Computed values

| Crystal | Space group | Case | Functional | Remark | Result | expt. |
|---|---|---|---|---|---|---|
| Ru2N | R-3m | [0001]–[1-100] shear strain: +1.8% | rSCAN | - | calculated band gap 0.00 eV | - |
| AlGaIn2Sb4 | R3m | - | PET-MAD-S 1.6 (machine-learned potential) | - | lowest optical phonon at the zone centre (negative if imaginary) 30.68 cm⁻¹ | - |
| V3MoO8 | C2/m | - | DFT-HSE06 | - | largest spin moment on one atom 1.366 μB | - |
| Nb2S3Se | P-6m2 | - | DFT (LDA) | doubtful | density of states within about 0.4 eV of the Fermi level 0.702 states/eV per atom | - |
| Al3ScO6 | Cm | biaxially strained by +3.6% in the (100) plane | mBJ | doubtful | mean electron effective mass 2.22 m_e | - |
| PbSiO3 | Pm-3m | - | SevenNet-l3i5 (machine-learned potential) | - | volume 10.5 Å³/atom | PbSiO3 (P2/c): volume = 14.93 Å³/atom (diffraction) |
| W2ZnMgO8 | P2 | - | DFT (LDA) | doubtful: it includes the strain energy of another functional's geometry | formation energy -2.55 eV/atom | - |
| SnZrSr2O6 | P4mm | - | r²SCAN+rVV10 | - | calculated band gap 3.49 eV | - |
| Al3Cd | P-6m2 | - | DFT-PBEsol | - | bulk modulus 75 GPa | - |
| SnGe | P6_3mc | +1.6% strain applied along the [11-20] axis | GFN1-xTB (tight binding) | without LO-TO splitting | highest zone-center phonon frequency 234 cm-1 | - |
| In6As5Sb | P3m1 | - | DFT-PBEsol | - | volume 29.3 Å³/atom | - |
| InAl2Sb3 | I-4m2 | - | PET-MAD-S 1.6+D3(BJ) (machine-learned potential) | - | bulk modulus 49 GPa | - |
| PbCsFBr2 | P4/mmm | - | DFT (LDA) | - | mean electron effective mass 0.20 m_e | - |
| Co3Au | Pm-3m | - | AM05 | - | volume 12.0 Å³/atom | - |
| AlGa5P6 | P31m | - | DFT (LDA) | - | formation energy -0.45 eV/atom | - |
| ZnMg2O3 | P-3m1 | biaxially strained by -0.5% in the (11-20) plane | PBEsol+D3 | - | mean electron effective mass 0.31 m_e | - |
| ZnCaO2 | P3m1 | biaxially strained by -1.5% in the (11-20) plane | DFT-r2SCAN | - | calculated smallest direct gap 2.156 eV | - |
| ZnO | P63mc | - | HSE06@PBE | - | calculated band gap 2.51 eV | ZnO (phase not stated): band gap = 3.2 eV (near room temperature) |
| GaSb | I-4m2 | -2.25% uniaxial strain along [110], other dimensions held | RPBE | - | density of states within about 0.2 eV of the Fermi level 0.421 states/eV per atom; mean Fermi velocity 11.36 10⁵ m/s; uniaxial stress, positive in tension -2.251 GPa | - |
| Hg2Zn2S3Se | P3m1 | - | DFT-r2SCAN | - | hole mass (harmonic mean over directions) 0.239 m_e | - |
| AlInPAs | R3m | [1-100]–[0001] shear strain: +6.75% | HSE06+D3(BJ) | - | calculated smallest direct gap 1.327 eV | - |
| Al2AsSb | R3m | - | DFT-PBE | - | shear modulus (Hill average) 33.16 GPa; Young's modulus (Hill average) 83.10 GPa; elastic constant C11 104.7 GPa; elastic constant C12 33.13 GPa; elastic constant C13 28.44 GPa | - |
| In3Ni2 | P-3m1 | biaxially strained by -2% in the (0001) plane | DFT (LDA) | - | density of states within about 0.2 eV of the Fermi level 0.309 states/eV per atom; mean in-plane stress, positive in tension -5.001 GPa | - |
| alpha-PbO | P4/nmm | - | r²SCAN+rVV10 | - | lowest optical phonon at the zone centre (negative if imaginary) 86.16 cm⁻¹ | - |
| EuGe2 | P6/mmm | +2% biaxial strain in the (0001) plane | PET-OMat-S (machine-learned potential) | - | energy relative to the unstrained cell 6.585 meV/atom; mean in-plane stress, positive in tension 2.070 GPa | - |
| V4ZrN5 | Immm | +2.4% strain applied along the [100] axis | MACE-MPA-0 (machine-learned potential) | - | volume 9.6 Å³/atom | - |
| LiScSe2 | Imma | - | WC | - | calculated band gap 0.83 eV | - |
| InFeHf | P2_1/m | - | DFT-PBE | - | formation energy -0.05 eV/atom | - |
| alpha-MnTe | P63/mmc | - | DFT-PBE | - | volume 23.5 Å³/atom | volume = 26.62 Å³/atom (diffraction) |
| BiSbSe3 | - | sheet | DFT-PBEsol | - | mean distance to the nearest neighbour 2.844 Å; height between the outermost atoms 6.917 Å; lattice constant a 4.049 Å; mean distance from the Se site to its first shell of neighbours 2.911 Å | - |
| HfNb2Si6 | C222 | - | DFT-r2SCAN | - | density of states within about 0.2 eV of the Fermi level 0.215 states/eV per atom | - |
| FeAsCl | Pmn2_1 | under 7.5 GPa | DFT-PBE | - | lowest optical phonon at the zone centre (negative if imaginary) 137.0 cm⁻¹ | - |